Calculated properties

| formula | symmetry | system | method | remark | result | experiment |
|---|---|---|---|---|---|---|
| PdGe2Te3Se | R-3m | - | r2SCAN | - | E_form -0.2 eV/atom | - |
| Si with 3×10¹⁶ cm⁻³ Ga at +0.6% strain | - | - | VASP (PBEsol) | - | E_bind 39.0 meV; freeze-out temperature 128 K | - |
| half-Heusler SnIrTa | - | - | r2SCAN | - | mean atomic volume 20 Å^3/atom | - |
| PbI2 | Fm-3m | - | r²SCAN+rVV10 | - | mean atomic volume 40 Å^3/atom | PbI2 (R-3m): volume 41.84 Å³/atom (diffraction) |
| Pt3B | Cm | - | r2SCAN | - | theoretical E_gap 0.0 eV | - |
| BeK4P2 | R-3m | - | r²SCAN+rVV10 | - | mean atomic volume 32 Å^3/atom | volume 32.36 Å³/atom (diffraction) |
| B2 MoTa | - | - | r²SCAN+rVV10 | - | mean atomic volume 16 Å^3/atom | - |
| LaNiGe2 | Cmcm | (131) surface | PET-MAD (on structures that it relaxed, not DFT) | - | dissociative adsorption barrier of gas-phase H2 (MLIP, on MLIP-relaxed structures) 0.00 eV; energy barrier for H2(ads) dissociation from a machine learning force field (MLFF), with structures optimised by the same model 0.19 eV | - |
| rh-In2O3 | - | - | r2SCAN | - | ρ 7.23 g cm⁻³; signed distance to the hull of all other phases (positive above) 21 meV per atom; energy of cohesion 4.49 eV/atom | density 7.311 g/cm³ (hexagonal); In2O3 (Ia-3): cohesive energy 4.46 eV per atom (heats of formation) |
| Pd3CsTe2 | R-3m | (10-14) surface plane, same orientation, cut at a different position | r²SCAN+rVV10 | perhaps lowered by a distortion | surface energy σ 0.0 J/m2 | - |
| RbOH | Pnma | - | r2SCAN | - | ρ 3.61 g cm⁻³; signed distance to the hull of all other phases (positive above) -194 meV per atom; energy of cohesion 3.38 eV/atom | RbOH (P21/m): density 3.2 g/cm³ (298 K) |
| CdTe containing 10^20.7 Na atoms/cm³, grown at 1000 °C and anion richness 1 (0 = anion-poor, 1 = anion-rich) | - | - | VASP (PBEsol with hybrid band edges) | - | log10 hole carrier concentration (cm-3) 17.48; log₁₀(compensating charge density/cm⁻³) 19.94 | - |
| Al2O3: α-Al2O3 with 1 C and 2 H added, structure a99193 | - | - | Our DFT code (PBEsol) | - | relative energy (starting structure = 0) -6.24 eV | - |
| Al3Cu2Ge | R3m | (01-15) surface plane | r2SCAN | - | surface energy σ 1.2 J/m2 | - |
| LuTlS2 | R3m | - | HSE06 | - | theoretical E_gap 1.8 eV | - |
| Pd6Y3Ca3H | R3 | spin-unpolarized | r2SCAN | - | ρ 6.19 g cm⁻³; energy of cohesion 4.25 eV/atom; total density of states (TDOS) at EF 0.314 per eV per atom | - |